Relaxed structures from a DFT study of Se on O's site in WO3 (P21/c)

They can include metastable forms and reference structures, such as a clean host or a free molecule. Learned potentials proposed many of the starting structures, and made any amorphous part.

A periodic cell (47 O, 1 Se and 16 W atoms, charge +2), relaxed in HSE06 with forces of up to 0.19 eV/Å left:
64
Lattice="0 -10.3897 0 10.5708 0 0.0118 5.0934 -5.1948 7.7434" pbc="T T T"
O 9.298 -6.832 0.04
O 3.691 -6.9 0.12
O 6.673 -3.47 0.106
O 9.084 -1.606 0.051
O 10.43 -10.249 1.298
O 2.578 -10.454 1.501
W 1.28 -9.217 1.472
O 5.153 -10.29 1.633
W 6.464 -9.074 1.649
W 1.207 -3.913 1.639
O 7.832 -5.269 1.741
O 5.123 -5.11 1.69
O 10.431 -5.107 1.675
O 7.819 -10.439 1.84
O 2.518 -5.297 1.86
W 6.522 -4.082 1.899
W 9.134 -11.71 2.009
O 5.336 -7.635 2.039
O 10.687 -2.421 1.982
O 2.717 -2.7 2.141
W 3.953 -11.79 2.177
O 7.984 -7.877 2.169
O 10.706 -7.752 2.183
W 9.28 -6.641 2.214
O 5.414 -2.466 2.232
W 3.757 -6.612 2.263
O 2.645 -7.995 2.37
O 8.045 -2.649 2.383
O 9.725 -11.006 3.723
O 6.396 -9.321 3.799
O 6.477 -4.295 3.835
O 11.689 -4.104 3.82
O 3.832 -11.31 3.851
Se 11.477 -10.501 3.914
O 9.222 -6.221 3.902
O 3.962 -6.251 3.961
O 7.713 -12.858 5.375
O 5.001 -13.108 5.484
W 6.51 -9.055 5.508
O 7.662 -7.681 5.531
O 12.906 -7.738 5.54
W 11.783 -3.839 5.529
W 6.481 -3.723 5.548
O 12.985 -12.891 5.561
O 10.242 -7.998 5.591
O 10.277 -13.062 5.675
O 4.979 -7.937 5.698
O 7.876 -10.353 5.851
O 13.13 -5.151 5.907
O 5.262 -10.523 6.017
W 11.698 -8.922 6.02
O 10.524 -5.303 6.023
O 7.837 -5.094 6.044
W 14.395 -11.596 6.098
O 13.144 -10.294 6.122
W 9.087 -6.385 6.061
W 14.474 -6.433 6.052
O 5.238 -5.285 6.14
W 9.145 -11.66 6.23
O 10.452 -10.505 6.522
O 6.514 -13.783 7.561
O 11.762 -14.02 7.686
O 6.505 -8.891 7.674
O 9.097 -6.834 7.744

A periodic cell (47 O, 1 Se and 16 W atoms, charge +1, net moment 1 μB), relaxed in HSE06 with forces of up to 0.19 eV/Å left:
64
Lattice="0 -10.3897 0 10.5708 0 0.0118 5.0934 -5.1948 7.7434" pbc="T T T"
O 3.767 -6.842 0.05
O 9.151 -1.573 0.019
O 9.405 -6.849 0.061
O 6.643 -3.476 0.127
O 2.52 -10.527 1.438
O 10.374 -10.249 1.506
W 1.277 -9.252 1.494
O 5.101 -10.251 1.691
W 6.458 -9.064 1.651
O 7.786 -5.363 1.703
O 5.087 -5.08 1.699
O 10.389 -5.08 1.744
W 1.169 -3.871 1.653
O 7.746 -10.501 1.781
O 2.466 -5.315 1.806
W 6.549 -4.117 1.902
O 5.375 -7.605 2.023
O 10.672 -2.407 2.024
O 8.041 -7.941 2.114
O 2.732 -2.722 2.081
W 3.977 -11.805 2.168
W 9.071 -11.714 2.189
O 2.696 -8.016 2.228
O 10.748 -7.729 2.234
W 9.307 -6.664 2.214
W 3.749 -6.577 2.199
O 8.029 -2.758 2.305
O 5.42 -2.465 2.263
O 3.797 -11.328 3.846
O 6.467 -9.284 3.799
O 6.509 -4.306 3.838
O 11.765 -4.064 3.818
O 9.283 -11.316 3.883
O 3.918 -6.255 3.906
O 9.168 -6.249 3.906
Se 11.811 -10.254 3.958
O 7.648 -12.826 5.44
O 4.953 -13.138 5.455
W 6.492 -9.015 5.516
W 11.786 -3.803 5.534
W 6.441 -14.108 5.559
O 10.269 -13.098 5.646
O 12.953 -12.809 5.625
O 10.239 -7.99 5.584
O 4.958 -7.949 5.637
O 7.641 -7.626 5.6
O 12.898 -7.641 5.58
O 7.896 -10.27 5.92
O 13.198 -5.065 5.919
O 5.31 -10.552 5.952
W 11.714 -8.858 6.025
O 10.582 -5.326 5.955
W 9.156 -11.61 6.13
W 14.402 -11.569 6.128
W 9.095 -6.35 6.057
W 14.477 -6.402 6.072
O 5.316 -5.313 6.112
O 7.903 -5.029 6.075
O 13.239 -10.225 6.285
O 10.521 -10.506 6.398
O 6.426 -13.806 7.571
O 11.712 -14.036 7.677
O 6.408 -8.875 7.675
O 9.172 -6.8 7.744

A periodic cell (47 O, 1 Se and 16 W atoms), relaxed in HSE06 with forces of up to 0.31 eV/Å left:
64
Lattice="0 -10.3897 0 10.5708 0 0.0118 5.0934 -5.1948 7.7434" pbc="T T T"
O 4.048 -1.583 0.028
O 9.16 -1.596 0.016
O 9.402 -6.87 0.089
O 3.778 -6.85 0.062
O 6.64 -3.509 0.072
O 2.523 -10.498 1.459
O 10.36 -10.24 1.49
W 1.262 -9.221 1.492
O 7.759 -10.495 1.738
O 5.097 -10.232 1.702
W 6.528 -9.134 1.66
O 7.779 -5.347 1.709
O 5.076 -5.071 1.669
O 10.38 -5.055 1.74
W 1.235 -3.938 1.657
O 2.475 -5.291 1.77
W 6.539 -4.066 1.773
O 5.388 -7.612 2.085
O 2.715 -2.692 2.118
O 10.681 -2.405 2.084
W 3.957 -11.775 2.188
W 9.153 -11.764 2.198
O 2.694 -7.975 2.213
O 8.031 -7.927 2.154
O 10.737 -7.699 2.222
W 3.844 -6.613 2.197
W 9.283 -6.634 2.216
O 5.404 -2.448 2.227
O 8.017 -2.74 2.265
O 6.478 -9.314 3.81
O 6.486 -4.272 3.806
O 11.771 -4.082 3.833
O 3.834 -11.333 3.878
O 9.217 -11.338 3.893
Se 11.795 -10.176 3.943
O 3.906 -6.218 3.898
O 9.187 -6.218 3.911
O 4.956 -13.158 5.495
O 7.648 -12.838 5.455
W 6.456 -8.979 5.521
O 12.899 -7.619 5.536
W 6.454 -3.759 5.509
W 11.754 -3.755 5.543
O 10.261 -13.086 5.624
O 12.945 -12.789 5.624
O 4.943 -7.952 5.606
O 10.238 -7.934 5.626
O 7.636 -7.627 5.595
W 11.738 -8.929 5.84
O 5.335 -10.555 5.992
O 7.889 -10.252 5.969
O 10.579 -5.294 6.001
O 7.889 -5.053 6.047
O 13.188 -5.038 5.969
W 9.117 -11.578 6.139
W 9.128 -6.368 6.076
W 14.42 -6.38 6.073
O 5.298 -5.33 6.085
W 14.428 -11.575 6.152
O 13.275 -10.235 6.344
O 10.514 -10.52 6.394
O 6.428 -13.822 7.578
O 11.708 -13.995 7.695
O 6.403 -8.834 7.688

A periodic cell (47 O, 1 Se and 16 W atoms, charge +1, net moment 1 μB), relaxed in HSE06 with forces of up to 0.23 eV/Å left:
64
Lattice="0 -10.3897 0 10.5708 0 0.0118 5.0934 -5.1948 7.7434" pbc="T T T"
O 9.167 -1.581 0.016
O 3.78 -6.84 0.056
O 9.379 -6.84 0.067
O 6.646 -3.482 0.108
O 2.521 -10.502 1.45
O 10.369 -10.24 1.508
W 1.265 -9.223 1.488
W 6.521 -9.14 1.644
W 1.232 -3.946 1.646
O 7.763 -10.495 1.744
O 5.098 -10.243 1.676
O 7.775 -5.338 1.72
O 5.082 -5.069 1.693
O 10.38 -5.067 1.73
O 2.479 -5.304 1.776
W 6.535 -4.084 1.868
O 8.03 -7.921 2.135
O 5.38 -7.617 2.065
O 2.717 -2.699 2.104
O 10.679 -2.413 2.063
W 3.956 -11.783 2.168
W 9.151 -11.768 2.19
O 2.689 -7.996 2.232
O 10.736 -7.713 2.226
W 3.829 -6.628 2.204
W 9.289 -6.643 2.217
O 5.406 -2.45 2.236
O 8.017 -2.739 2.289
O 6.47 -9.311 3.8
O 6.493 -4.273 3.832
O 11.763 -4.083 3.823
O 3.81 -11.314 3.851
O 9.272 -11.31 3.881
O 3.915 -6.233 3.904
O 9.176 -6.225 3.91
Se 11.804 -10.257 3.952
O 7.643 -12.818 5.448
O 4.948 -13.133 5.471
W 6.462 -8.983 5.509
W 11.753 -3.768 5.532
W 6.441 -3.722 5.545
O 10.257 -13.091 5.627
O 12.947 -12.803 5.616
O 10.242 -7.98 5.582
O 4.953 -7.943 5.61
O 7.638 -7.619 5.58
O 12.904 -7.639 5.566
O 13.195 -5.053 5.948
O 5.316 -10.548 5.975
O 7.89 -10.256 5.951
W 11.719 -8.859 5.992
O 10.581 -5.319 5.979
W 9.126 -11.579 6.137
W 14.413 -11.568 6.131
W 14.451 -6.367 6.073
W 9.097 -6.344 6.058
O 5.317 -5.31 6.101
O 7.902 -5.02 6.06
O 13.241 -10.224 6.264
O 10.52 -10.504 6.386
O 6.421 -13.802 7.574
O 11.714 -14.011 7.68
O 6.41 -8.851 7.678
O 9.143 -6.799 7.741

A periodic cell (47 O, 1 Se and 16 W atoms, charge +6), relaxed in DD-RSH-CAM with forces of up to 0.17 eV/Å left:
64
Lattice="0 -10.3897 0 10.5708 0 0.0118 5.0934 -5.1948 7.7434" pbc="T T T"
O 6.586 -3.419 0.022
O 4.051 -1.473 0.044
O 3.761 -6.851 0.055
W 1.178 -9.077 1.529
O 2.453 -10.357 1.676
O 10.378 -10.182 1.688
W 6.545 -9.289 1.654
O 7.744 -5.246 1.675
O 5.171 -5.078 1.668
W 1.268 -4.09 1.666
O 7.812 -10.547 1.841
O 10.379 -5.094 1.833
O 5.125 -10.371 1.87
O 2.453 -5.476 1.871
O 7.95 -7.899 1.954
O 5.248 -7.781 1.99
W 6.591 -3.721 1.951
O 2.66 -2.693 2.01
O 10.65 -2.472 2.017
W 3.753 -11.692 2.181
W 9.341 -11.702 2.242
W 8.99 -6.477 2.168
W 4.141 -6.401 2.154
O 7.993 -2.691 2.224
O 5.315 -2.522 2.194
O 10.725 -7.622 2.32
O 2.399 -8.126 2.841
O 6.573 -9.214 3.839
O 6.509 -4.287 3.817
O 3.704 -11.482 3.881
O 9.361 -11.482 3.933
Se 11.919 -7.276 3.921
O 8.964 -6.279 3.876
O 4.064 -6.241 3.875
O 11.806 -4.037 3.862
O 10.979 -8.568 4.592
O 12.965 -7.705 5.415
O 4.928 -13.227 5.468
O 7.579 -12.899 5.52
W 6.541 -9.008 5.534
W 6.357 -3.922 5.539
W 11.76 -3.807 5.57
O 10.24 -13.203 5.726
O 5.123 -7.929 5.695
O 7.91 -7.758 5.691
O 12.918 -12.867 5.757
O 5.321 -10.589 5.847
O 10.601 -5.605 5.778
O 7.946 -10.351 5.924
O 13.224 -5.141 5.894
W 3.98 -11.718 6.041
O 13.258 -10.267 6.018
W 8.941 -11.817 6.096
W 11.801 -9.333 6.148
W 14.401 -6.46 6.073
W 8.984 -6.281 6.117
O 5.351 -5.356 6.075
O 10.591 -10.566 6.206
O 7.902 -4.916 6.184
O 6.344 -13.805 7.631
O 11.637 -14.321 7.681
O 14.531 -11.935 7.749
O 6.448 -9.066 7.708
O 14.267 -6.767 7.746

A periodic cell (47 O, 1 Se and 16 W atoms, charge +5, net moment 1 μB), relaxed in DD-RSH-CAM with forces of up to 0.32 eV/Å left:
64
Lattice="0 -10.3897 0 10.5708 0 0.0118 5.0934 -5.1948 7.7434" pbc="T T T"
O 3.988 -6.63 0.031
O 9.39 -6.663 0.083
O 6.803 -3.564 0.139
O 3.973 -1.397 0.069
O 10.36 -10.193 1.468
W 1.221 -9.155 1.492
W 6.377 -8.977 1.702
O 2.495 -5.269 1.695
O 5.079 -4.995 1.714
W 1.251 -3.962 1.675
W 8.927 -1.288 1.723
O 7.668 -10.504 1.767
O 5.047 -10.149 1.843
O 7.762 -5.338 1.884
O 10.395 -5.023 1.883
O 2.399 -10.39 1.962
O 8.054 -7.943 2.033
W 6.534 -4.084 2.006
O 2.724 -7.877 2.111
O 5.398 -7.485 2.09
O 2.701 -2.66 2.079
O 5.424 -2.408 2.107
W 3.974 -11.778 2.224
O 10.777 -7.728 2.239
W 9.27 -6.651 2.234
W 3.8 -6.522 2.167
O 8.051 -2.716 2.195
O 10.781 -2.241 2.195
Se 11.149 -11.705 3.628
O 9.488 -11.333 3.702
O 6.517 -9.195 3.825
O 6.423 -4.133 3.841
O 3.879 -11.537 3.928
O 9.18 -6.417 3.926
O 3.834 -6.18 3.893
O 11.832 -4.029 3.874
O 7.747 -12.797 5.459
W 6.423 -8.943 5.524
O 12.887 -7.735 5.527
O 10.273 -13.084 5.646
O 4.932 -7.903 5.586
W 6.675 -3.804 5.604
W 11.734 -3.794 5.592
O 5.069 -13.123 5.704
O 7.634 -7.65 5.728
O 12.983 -12.914 5.766
O 10.615 -10.501 5.818
O 10.294 -8.01 5.805
O 5.278 -10.486 5.943
O 7.896 -10.255 5.948
W 3.868 -6.332 5.856
O 10.526 -5.324 5.947
O 7.881 -5.069 5.858
O 13.138 -10.322 5.959
O 5.236 -5.287 6.013
O 13.115 -5.155 6.002
W 14.554 -11.712 6.104
W 9.113 -11.524 6.091
W 9.24 -6.547 6.101
W 11.904 -9.023 6.168
O 6.591 -13.965 7.58
O 11.582 -14.057 7.739
O 6.277 -8.843 7.74
O 14.261 -6.817 7.719

A periodic cell (47 O, 1 Se and 16 W atoms, charge +4), relaxed in DD-RSH-CAM with forces of up to 0.14 eV/Å left:
64
Lattice="0 -10.3897 0 10.5708 0 0.0118 5.0934 -5.1948 7.7434" pbc="T T T"
O 9.463 -6.811 0.037
O 3.877 -6.728 0.029
O 6.608 -3.472 0.048
O 4.132 -1.556 0.007
O 9.231 -1.465 0.032
W 1.31 -9.103 1.523
O 2.541 -10.387 1.604
O 7.821 -5.221 1.629
W 1.327 -4.036 1.647
W 6.625 -9.223 1.65
O 5.184 -5.09 1.73
O 7.885 -10.481 1.835
O 5.172 -10.308 1.791
O 10.513 -10.225 1.832
O 2.639 -5.24 1.839
O 10.528 -5.242 1.805
W 6.423 -3.877 1.93
O 8.031 -7.861 2.02
O 5.377 -7.691 1.999
O 2.702 -2.621 2.008
O 10.688 -2.524 1.977
W 9.257 -11.848 2.185
W 3.853 -11.671 2.18
O 2.632 -7.897 2.174
W 3.954 -6.644 2.205
W 9.04 -6.384 2.171
O 8.007 -2.723 2.181
O 5.368 -2.474 2.216
O 10.708 -7.834 2.657
O 6.509 -9.222 3.816
O 6.582 -4.276 3.799
O 11.791 -4.016 3.822
O 9.339 -11.53 3.887
O 3.77 -11.417 3.866
O 4.014 -6.342 3.893
O 8.978 -6.167 3.875
Se 10.205 -8.922 3.983
O 10.355 -7.89 5.409
O 5.033 -13.164 5.47
O 7.704 -12.955 5.548
W 6.482 -8.996 5.519
W 6.524 -3.853 5.533
W 11.765 -3.806 5.527
O 13.004 -7.779 5.588
O 10.319 -13.1 5.71
O 13.005 -12.9 5.694
O 5.037 -7.932 5.699
O 7.754 -7.726 5.668
O 5.229 -10.536 5.901
O 7.836 -10.395 5.855
O 10.523 -5.316 5.891
O 13.151 -5.17 5.867
O 5.287 -5.294 6.021
W 14.54 -11.761 6.079
W 9.134 -11.62 6.091
O 10.497 -10.418 6.117
O 13.135 -10.365 6.056
W 11.941 -9.077 6.085
W 9.107 -6.373 6.082
W 14.448 -6.389 6.072
O 7.834 -5.098 6.13
O 6.302 -13.865 7.616
O 11.75 -14.201 7.691
O 6.456 -9.029 7.685

A periodic cell (47 O, 1 Se and 16 W atoms, charge +3, net moment 1 μB), relaxed in DD-RSH-CAM with forces of up to 0.17 eV/Å left:
64
Lattice="0 -10.3897 0 10.5708 0 0.0118 5.0934 -5.1948 7.7434" pbc="T T T"
O 9.302 -6.734 0.024
O 9.088 -1.52 0.048
O 3.659 -6.854 0.124
O 6.717 -3.526 0.079
O 10.538 -10.25 1.429
W 1.324 -9.138 1.432
O 2.607 -10.362 1.681
O 5.206 -10.329 1.726
W 6.438 -9.054 1.668
O 5.166 -5.16 1.658
W 1.177 -3.892 1.653
O 7.862 -5.233 1.788
O 10.467 -5.135 1.75
O 7.882 -10.392 1.913
O 2.565 -5.228 1.934
W 6.515 -4.095 1.888
W 9.092 -1.316 1.935
O 5.291 -7.667 1.988
O 10.647 -2.446 1.961
O 7.963 -7.84 2.091
O 10.69 -7.774 2.138
O 2.673 -2.646 2.069
O 5.368 -2.526 2.129
W 3.948 -11.8 2.171
W 9.27 -6.641 2.203
O 2.6 -7.902 2.345
W 3.748 -6.558 2.255
O 8.003 -2.62 2.291
O 9.703 -11.112 3.768
O 6.412 -9.235 3.823
O 6.427 -4.252 3.791
O 11.687 -4.022 3.842
O 3.861 -11.452 3.86
O 9.209 -6.318 3.889
Se 11.394 -10.751 4.003
O 4.002 -6.288 3.954
O 7.751 -12.918 5.37
W 6.521 -9.067 5.529
W 11.782 -3.862 5.548
W 6.503 -3.747 5.503
O 5.063 -13.081 5.557
O 13.017 -12.965 5.639
O 10.299 -7.958 5.629
O 12.96 -7.787 5.556
O 7.709 -7.747 5.616
O 10.303 -13.049 5.757
O 7.798 -10.422 5.84
O 5.021 -7.885 5.757
O 13.09 -5.213 5.851
O 7.796 -5.144 5.926
O 5.173 -10.464 5.959
O 13.04 -10.384 5.97
W 11.731 -8.922 6.039
W 14.492 -6.421 6.014
O 10.482 -5.287 5.969
W 14.397 -11.615 6.075
W 9.087 -6.397 6.052
O 5.2 -5.241 6.099
W 9.12 -11.677 6.234
O 10.396 -10.485 6.445
O 6.583 -13.861 7.526
O 11.741 -14.122 7.709
O 6.465 -8.964 7.695
O 9.072 -6.713 7.745

A periodic cell (47 O, 1 Se and 16 W atoms, charge +2), relaxed in DD-RSH-CAM with forces of up to 0.33 eV/Å left:
64
Lattice="0 -10.3897 0 10.5708 0 0.0118 5.0934 -5.1948 7.7434" pbc="T T T"
O 9.317 -6.761 0.038
O 9.064 -1.548 0.033
O 3.67 -6.843 0.125
O 6.683 -3.537 0.11
O 10.489 -10.297 1.3
O 2.628 -10.405 1.55
W 1.293 -9.224 1.466
W 1.21 -3.918 1.649
O 5.208 -10.333 1.702
W 6.465 -9.079 1.655
O 5.183 -5.163 1.721
O 10.487 -5.153 1.744
O 7.882 -5.22 1.799
O 7.87 -10.388 1.871
O 2.57 -5.242 1.92
W 6.53 -4.089 1.906
O 10.64 -2.463 1.936
W 9.133 -11.702 1.977
O 5.284 -7.684 1.995
O 7.943 -7.827 2.107
O 10.656 -7.807 2.14
O 2.675 -2.651 2.084
W 3.95 -11.798 2.172
W 9.279 -6.652 2.207
O 5.366 -2.515 2.177
O 2.597 -7.938 2.327
W 3.753 -6.608 2.259
O 8.008 -2.592 2.34
O 9.752 -11.03 3.689
O 3.833 -11.387 3.846
O 6.405 -9.247 3.815
O 6.465 -4.228 3.836
O 11.688 -4.016 3.834
Se 11.471 -10.493 3.902
O 9.218 -6.306 3.897
O 3.975 -6.317 3.954
O 7.75 -12.906 5.414
O 5.05 -13.068 5.53
W 6.511 -9.054 5.519
W 11.783 -3.828 5.538
O 13.018 -12.929 5.628
O 10.291 -7.949 5.633
O 12.946 -7.789 5.572
O 7.704 -7.734 5.6
W 6.485 -3.725 5.555
O 10.313 -13.013 5.727
O 7.829 -10.401 5.812
O 5.026 -7.89 5.752
O 13.079 -5.191 5.849
O 5.215 -10.481 5.968
W 11.699 -8.921 6.032
W 14.463 -6.426 6.04
O 10.47 -5.252 5.97
O 7.788 -5.148 5.987
W 14.392 -11.588 6.097
O 13.11 -10.334 6.09
W 9.083 -6.378 6.057
O 5.177 -5.241 6.101
W 9.128 -11.656 6.242
O 10.391 -10.463 6.488
O 6.536 -13.842 7.56
O 11.743 -14.092 7.698
O 6.494 -8.971 7.691
O 9.105 -6.755 7.739

A periodic cell (47 O, 1 Se and 16 W atoms, charge +1, net moment 1 μB), relaxed in DD-RSH-CAM with forces of up to 0.45 eV/Å left:
64
Lattice="0 -10.3897 0 10.5708 0 0.0118 5.0934 -5.1948 7.7434" pbc="T T T"
O 3.757 -6.778 0.044
O 9.426 -6.788 0.059
O 6.642 -3.539 0.134
O 2.568 -10.478 1.472
O 10.43 -10.298 1.526
W 1.286 -9.253 1.486
O 5.156 -10.297 1.748
W 6.46 -9.068 1.654
O 5.144 -5.132 1.734
W 1.172 -3.876 1.658
O 7.802 -10.444 1.834
O 7.835 -5.308 1.756
O 10.443 -5.126 1.803
O 2.519 -5.265 1.861
W 6.557 -4.12 1.914
O 5.33 -7.653 1.974
O 2.689 -2.673 2.031
O 10.626 -2.454 1.974
O 7.998 -7.887 2.055
W 3.971 -11.81 2.161
W 9.071 -11.712 2.18
O 2.649 -7.965 2.183
O 10.697 -7.781 2.195
W 9.305 -6.67 2.211
W 3.748 -6.575 2.193
O 5.367 -2.513 2.216
O 7.982 -2.701 2.255
O 3.792 -11.393 3.836
O 6.464 -9.211 3.811
O 6.505 -4.242 3.841
O 11.759 -3.983 3.83
O 9.294 -11.379 3.869
O 3.929 -6.321 3.896
O 9.165 -6.322 3.902
Se 11.813 -10.234 3.954
O 5.002 -13.093 5.489
O 7.688 -12.875 5.482
W 6.492 -9.011 5.521
W 11.786 -3.795 5.539
W 6.444 -14.109 5.566
O 10.291 -7.94 5.621
O 12.943 -7.692 5.62
O 10.309 -13.054 5.702
O 12.991 -12.85 5.684
O 5.004 -7.906 5.692
O 7.684 -7.679 5.659
O 5.26 -10.509 5.909
O 7.847 -10.321 5.868
O 10.529 -5.276 5.907
O 13.147 -5.109 5.863
W 11.72 -8.852 6.044
O 7.854 -5.082 6.026
W 9.146 -11.605 6.129
W 14.402 -11.565 6.131
W 14.465 -6.396 6.065
W 9.093 -6.347 6.052
O 5.258 -5.267 6.066
O 13.201 -10.27 6.262
O 10.465 -10.459 6.356
O 6.429 -13.859 7.568
O 11.705 -14.11 7.688
O 6.404 -8.951 7.69
O 9.179 -6.732 7.735
O 14.234 -6.7 7.749

A periodic cell (47 O, 1 Se and 16 W atoms), relaxed in DD-RSH-CAM with forces of up to 0.27 eV/Å left:
64
Lattice="0 -10.3897 0 10.5708 0 0.0118 5.0934 -5.1948 7.7434" pbc="T T T"
O 4.051 -1.513 0.018
O 3.762 -6.789 0.059
O 9.426 -6.814 0.084
O 6.637 -3.575 0.083
O 2.57 -10.449 1.5
O 10.413 -10.285 1.514
W 1.268 -9.224 1.486
W 6.531 -9.138 1.663
O 5.13 -5.12 1.707
W 1.241 -3.943 1.662
O 7.812 -10.436 1.795
O 5.153 -10.277 1.753
O 7.829 -5.291 1.757
O 2.525 -5.24 1.825
O 10.434 -5.098 1.79
W 6.544 -4.073 1.79
O 5.339 -7.657 2.033
O 10.633 -2.45 2.035
O 7.985 -7.869 2.093
O 2.67 -2.642 2.064
W 3.953 -11.779 2.18
W 9.152 -11.767 2.191
O 2.646 -7.927 2.171
O 10.689 -7.748 2.181
W 3.839 -6.616 2.191
W 9.282 -6.637 2.212
O 7.969 -2.683 2.215
O 5.351 -2.495 2.182
O 6.475 -9.238 3.817
O 6.484 -4.208 3.81
O 11.765 -4.005 3.841
O 3.826 -11.393 3.865
O 9.231 -11.401 3.88
O 3.915 -6.285 3.889
O 9.185 -6.288 3.904
Se 11.795 -10.154 3.952
O 5.003 -13.111 5.53
O 7.692 -12.891 5.499
W 6.458 -8.976 5.524
W 6.455 -3.757 5.514
W 11.756 -3.751 5.547
O 12.946 -7.664 5.583
O 10.306 -13.042 5.678
O 12.985 -12.834 5.68
O 4.992 -7.909 5.66
O 10.288 -7.887 5.667
O 7.68 -7.681 5.654
O 5.285 -10.513 5.944
O 7.84 -10.307 5.912
W 11.743 -8.916 5.864
O 13.141 -5.083 5.914
O 5.244 -5.286 6.041
O 10.527 -5.248 5.952
O 7.84 -5.105 5.995
W 9.108 -11.574 6.138
W 9.125 -6.364 6.069
W 14.411 -6.375 6.066
W 14.423 -11.567 6.153
O 13.235 -10.28 6.32
O 10.457 -10.473 6.36
O 6.431 -13.878 7.576
O 11.705 -14.07 7.703
O 6.403 -8.91 7.698
O 14.247 -6.72 7.75

A periodic cell (47 O, 1 Se and 16 W atoms, charge +1, net moment 1 μB), relaxed in DD-RSH-CAM with forces of up to 0.18 eV/Å left:
64
Lattice="0 -10.3897 0 10.5708 0 0.0118 5.0934 -5.1948 7.7434" pbc="T T T"
O 3.765 -6.78 0.052
O 9.408 -6.786 0.065
O 6.643 -3.537 0.118
O 2.564 -10.456 1.478
O 10.428 -10.289 1.519
W 1.274 -9.229 1.487
W 6.525 -9.144 1.648
O 5.153 -10.289 1.731
O 5.138 -5.12 1.726
W 1.237 -3.951 1.653
O 7.817 -10.436 1.794
O 2.528 -5.255 1.831
O 7.825 -5.284 1.768
O 10.436 -5.115 1.788
W 6.54 -4.09 1.895
O 5.329 -7.663 2.014
O 2.673 -2.652 2.049
O 10.63 -2.461 2.015
O 7.985 -7.864 2.073
W 3.948 -11.787 2.162
W 9.151 -11.768 2.183
O 2.641 -7.948 2.194
O 10.685 -7.765 2.194
W 9.287 -6.65 2.213
W 3.824 -6.629 2.198
O 7.969 -2.683 2.247
O 5.352 -2.499 2.196
O 3.798 -11.368 3.837
O 6.468 -9.235 3.81
O 6.49 -4.221 3.832
O 11.759 -4.005 3.834
O 9.288 -11.366 3.865
O 3.928 -6.297 3.895
O 9.168 -6.296 3.905
Se 11.809 -10.245 3.962
O 4.994 -13.089 5.497
O 7.685 -12.867 5.485
W 6.465 -8.981 5.514
W 11.755 -3.76 5.537
W 6.444 -14.108 5.552
O 10.292 -7.928 5.613
O 7.682 -7.672 5.637
O 12.946 -7.682 5.603
O 10.298 -13.049 5.68
O 12.983 -12.842 5.669
O 5.001 -7.899 5.664
O 5.267 -10.507 5.928
O 7.845 -10.307 5.896
O 10.529 -5.271 5.926
O 13.149 -5.095 5.889
W 11.725 -8.851 6.027
W 9.091 -6.339 6.049
O 7.851 -5.071 6.019
W 9.118 -11.574 6.134
W 14.408 -11.563 6.133
W 14.441 -6.36 6.063
O 5.263 -5.263 6.064
O 13.207 -10.262 6.252
O 10.466 -10.458 6.35
O 6.426 -13.843 7.569
O 11.707 -14.087 7.687
O 6.408 -8.929 7.691
O 9.157 -6.734 7.731
O 14.245 -6.711 7.744

A periodic cell (48 O and 16 W atoms), relaxed in DD-RSH-CAM with forces of up to 0.18 eV/Å left:
64
Lattice="0 -10.3897 0 10.5708 0 0.0118 5.0934 -5.1948 7.7434" pbc="T T T"
O 4.059 -6.67 0.041
O 9.234 -6.696 0.041
O 3.949 -1.506 0.037
O 9.346 -1.486 0.047
W 6.554 -9.255 1.677
W 1.258 -8.914 1.688
W 1.265 -4.06 1.672
W 6.545 -3.717 1.692
O 7.777 -10.55 1.778
O 2.444 -10.496 1.792
O 5.094 -10.297 1.788
O 2.495 -5.349 1.773
O 7.726 -5.309 1.792
O 10.377 -5.103 1.798
O 10.411 -10.258 1.871
O 5.128 -5.061 1.867
O 2.719 -7.894 2.014
O 8.01 -2.707 2.02
O 7.969 -7.944 2.095
O 5.378 -7.708 2.121
O 10.618 -7.645 2.069
O 2.683 -2.744 2.089
O 10.667 -2.511 2.131
O 5.336 -2.447 2.062
W 3.732 -11.679 2.186
W 9.358 -11.689 2.204
W 4.075 -6.492 2.198
W 9.016 -6.485 2.193
O 6.503 -9.343 3.848
O 11.817 -9.238 3.837
O 6.535 -4.039 3.837
O 3.815 -11.483 3.899
O 9.165 -11.526 3.913
O 3.886 -6.325 3.907
O 9.09 -6.286 3.905
O 11.793 -4.149 3.858
W 6.457 -9.039 5.546
W 11.729 -8.988 5.543
W 6.448 -3.794 5.545
O 4.994 -13.128 5.633
O 5.003 -7.957 5.644
O 10.271 -7.937 5.626
W 11.747 -3.841 5.556
O 10.296 -13.155 5.655
O 7.696 -12.909 5.716
O 12.964 -12.924 5.663
O 7.674 -7.734 5.658
O 12.968 -7.711 5.713
O 10.555 -10.523 5.931
O 5.274 -5.325 5.932
O 5.247 -10.541 5.964
O 7.867 -10.343 5.975
O 13.131 -10.319 5.977
O 10.535 -5.353 5.97
O 7.846 -5.13 5.977
O 13.16 -5.147 5.985
W 9.142 -11.617 6.076
W 14.377 -11.607 6.084
W 9.092 -6.412 6.078
W 14.432 -6.424 6.083
O 6.346 -14.069 7.709
O 11.675 -14.144 7.719
O 6.385 -8.947 7.715
O 11.627 -8.866 7.716
